compound, symmetry, system, functional, remark, result, experiment
ordered Sn0.5Ge2Si0.5N4, "F-43m, no. 216", -, HISS+SOC, -, theoretical largest energy gap near the Fermi level 3.824 eV; theoretical highest occupied to lowest unoccupied eigenvalue gap 3.824 eV, -
Sr2LaInTe4, "P2/m, no. 10", "Se replacing Te (SeTe) (next to 2 In, 1 La and 3 Sr), on 1 of 16 sublattice sites", HISS, -, theoretical largest energy gap near the Fermi level 0.603 eV; theoretical highest occupied to lowest unoccupied eigenvalue gap 0.603 eV, -
ordered Mg0.5Zn0.5S, "P-4m2, no. 115", "Br replacing S (BrS), biaxial ε∥ = +1.5% on (001), doping level 1/16", DFT-PBEsol, -, theoretical largest energy gap near the Fermi level 2.384 eV; theoretical highest occupied to lowest unoccupied eigenvalue gap 0.000 eV, -
Mg2GaBiO6, "R3, no. 146", "neutral Bi vacancy (VBi), 40 atoms per supercell", DFT-HSE06, -, theoretical largest energy gap near the Fermi level 1.292 eV; theoretical highest occupied to lowest unoccupied eigenvalue gap 0.515 eV; M_tot per cell 5 μ_B; maximum spin magnetic moment on a single atom 0.691 μ_B, -
ordered ZnCl1.5Br0.5, "Pmm2, no. 25", "Sb replacing Zn (SbZn) (next to 2 Br and 2 Cl), on 1 of 8 sublattice sites", HSE06+D3(BJ), -, theoretical largest energy gap near the Fermi level 2.014 eV; theoretical highest occupied to lowest unoccupied eigenvalue gap 2.014 eV; M_tot per cell 1 μ_B; maximum spin magnetic moment on a single atom 0.416 μ_B, -
Na3InCl6, "P-31c, no. 163", -, DD-r2SCANH, -, theoretical largest energy gap near the Fermi level 7.532 eV; theoretical highest occupied to lowest unoccupied eigenvalue gap 7.532 eV, -
CsLaTe2, "R-3m, no. 166", "Bi replacing Te (BiTe), on 1 of 14 sublattice sites", r2SCAN+D3(BJ)-ATM, -, theoretical largest energy gap near the Fermi level 1.070 eV; theoretical highest occupied to lowest unoccupied eigenvalue gap 0.233 eV, -
Sc4Al3N7, Cm, "neutral Sc vacancy (site 1 of 4), 42-atom cell", DFT-HSE06, "doubtful: a hybrid seldom loses a moment, so this one has probably kept a false state from its start", theoretical largest energy gap near the Fermi level 1.922 eV; theoretical highest occupied to lowest unoccupied eigenvalue gap 0.000 eV; M_tot per cell 0.000 μ_B; maximum spin magnetic moment on a single atom 0.164 μ_B, -
CsAgZrF6, "P312, no. 149", -, r2SCANh, -, theoretical largest energy gap near the Fermi level 4.975 eV; theoretical highest occupied to lowest unoccupied eigenvalue gap 4.975 eV, -
rutile MgF2, "P4_2/mnm, no. 136", -, HISS, -, theoretical largest energy gap near the Fermi level 10.72 eV; theoretical highest occupied to lowest unoccupied eigenvalue gap 10.72 eV, band gap 12.4 eV (reflectance)
HfGe2Si3N8, "R-3m, no. 166", "Sn replacing Si (SnSi), on 1 of 6 sublattice sites", DFT-r2SCAN, -, theoretical largest energy gap near the Fermi level 1.479 eV; theoretical highest occupied to lowest unoccupied eigenvalue gap 1.479 eV, -
Ta2VO6, "P-31m, no. 162", "neutral vanadium self-interstitial, 27 atoms per supercell", r2SCAN+SOC, -, theoretical largest energy gap near the Fermi level 0.234 eV; theoretical highest occupied to lowest unoccupied eigenvalue gap 0.234 eV, -